Computed values

Crystal & Space group & System & experiment & Functional & Remark & Result \\
\hline
Cu₂BiInSe₄ & I4̄2m, no. 121 & - & - & MACE-MPA-0 (machine-learned potential) & - & min. optical phonon freq. at Γ (imag. as negative) 26.11 cm-1 \\
Ga8Te3Se5 & P3m1 & +3% biaxial strain in the (0001) plane & - & r2SCAN+D3(BJ) & - & perpendicular strain ε⊥ along the (0001) normal -1.724 % \\
MnFe3Co2 & Pm & - & - & MEAM (force field) & - & cell volume per atom 11.5 A^3/atom \\
Ta₂Ir₂Al & P4/mbm, no. 127 & - & - & r2SCAN meta-GGA & - & near-Fermi-level density of states (DOS, window half-width ≈ 0.2 eV) 0.469 states/eV per atom \\
potassium magnesium phosphate & P2₁/c, no. 14 & - & - & r2SCAN meta-GGA & - & cell volume per atom 14.8 A^3/atom \\
MgZnPb & P63/mmc & - & - & PET-OMat-S (machine-learned potential) & - & ΔEf 0.05 eV per atom \\
CrPt₄Ni₃ & I4/mmm, no. 139 & -1.2% uniaxial strain along [001] & - & TM & - & near-Fermi-level density of states (DOS, window half-width ≈ 0.2 eV) 1.139 states/eV per atom; DOS spin polarization near EF -15.01 %; largest single-site spin moment (m_max) 2.297 μ_B \\
C₆H₇FO₃ & P1, no. 1 & - & - & RPA@r2SCAN & - & ΔEf -0.37 eV per atom \\
MgPd4Zn2Ga & Cmmm & at 4 GPa & - & DFT (PBEsol) & - & cell volume per atom 13.9 A^3/atom \\
cubic ZrO2 & Fm-3m & - & ZrO2 (cubic, Fm-3m): bulk modulus 239 GPa (film, nanostructure, nanocrystalline, 5-10 nm grains, stabilizer-free, derived from indentation, nanoindentation) & DFT (PBEsol) & - & B0 254 GPa \\
NbCr₅ & Cmmm, no. 65 & - & - & DFT (PBEsol) & - & cell volume per atom 12.2 A^3/atom \\
phosphorus & Pmna, no. 53 & - & P (Cmce): volume 19.03 Å³/atom (293 K, diffraction) & MACE-MPA-0+D3(BJ) (machine-learned potential) & doubtful: it relaxed to a cell whose proportions differ from the given one's by over 8% & cell volume per atom 15.0 A^3/atom \\
La₂Rh₄Si₄ON & P4/mmm, no. 123 & - & - & WC & - & calculated E_gap 0.00 eV \\
Cs₂CrClBr₅ & I4mm, no. 107 & +2.4% biaxial strain in the (001) plane, other dimensions held & - & SOGGA & - & near-Fermi-level density of states (DOS, window half-width ≈ 0.2 eV) 1.117 states/eV per atom; DOS spin polarization near EF 72.33 %; largest single-site spin moment (m_max) 2.245 μ_B; strain energy per atom 2.541 meV atom⁻¹; average in-plane stress (tensile positive) 0.498 GPa \\
Ga₄AlAs₃Sb₂ & Imm2, no. 44 & at 2 GPa & - & LAK & doubtful & effective mass of electrons 0.10 m_e \\
C₆H₁₂Te₂ & P1̄, no. 2 & - & - & rVV10 & - & cell volume per atom 11.4 A^3/atom \\
Ni₂Cu & P3̄m1, no. 164 & -1.5% biaxial strain in the (0001) plane & - & EAM (force field) & - & cell volume per atom 10.9 A^3/atom \\
TaCr₃S₈ & R3̄m, no. 166 & spins up-up-down & - & r2SCAN meta-GGA & - & magnetic moment per atom 0.17 μB/atom \\
VSn₂SSe₅ & P3m1, no. 156 & - & - & r2SCAN+D3(BJ) & - & calculated E_gap 0.00 eV \\
LuFe₂CoC & P4/mmm, no. 123 & - & - & DFT (PBEsol) & - & ΔEf -0.20 eV per atom \\
MnCo2Ni & P4/mmm & - & - & PET-OMat-S (machine-learned potential) & without LO-TO splitting & maximum zone-center phonon frequency (no LO-TO splitting) 280 cm-1 \\
YAgS2 & C2/m & - & - & DFT (PBEsol) & - & ΔEf -1.37 eV per atom \\
Li₄CdN₂ & C2/m, no. 12 & -2.4% biaxial strain in the (0001) plane & - & MACE-MPA-0 (machine-learned potential) & - & cell volume per atom 10.9 A^3/atom \\
BaSc4O7 & Pmmn & - & - & HSE06 hybrid DFT & - & calculated E_gap 5.61 eV \\
C15 NbCo₂ & - & - & - & r2SCAN meta-GGA & - & near-Fermi-level density of states (DOS, window half-width ≈ 0.2 eV) 1.468 states/eV per atom \\
BaNi2Zn3 & Cmcm & +2.25% shear strain between [001] and [010] & - & DFT (PBEsol) & - & near-Fermi-level density of states (DOS, window half-width ≈ 0.4 eV) 0.577 states/eV per atom; strain energy per atom 1.271 meV atom⁻¹; shear stress 1.059 GPa \\
ScAuV₂O₇ & C2, no. 5 & - & - & PBEsol+U & - & effective mass of electrons 1.72 m_e \\
B6P3AsSb2 & P3m1 & - & - & DFT (PBEsol) & - & ΔEf 0.04 eV per atom \\
ZrCrNb₂C₄ & C2/m, no. 12 & - & - & r2SCAN meta-GGA & doubtful: it includes the strain energy of another functional's geometry & ΔEf -0.55 eV per atom \\
HgZn₂S₂Se & P3m1, no. 156 & - & - & r2SCAN meta-GGA & - & cell volume per atom 22.6 A^3/atom \\
Ru₈Si & I4/mmm, no. 139 & -1.2% uniaxial strain along [110] & - & r2SCAN meta-GGA & - & cell volume per atom 13.4 A^3/atom \\
scandium monotelluride & P6₃/mmc, no. 194 & +0.75% biaxial strain in the (10-10) plane & - & HISS & - & strain energy per atom 1.017 meV atom⁻¹; average in-plane stress (tensile positive) 0.867 GPa \\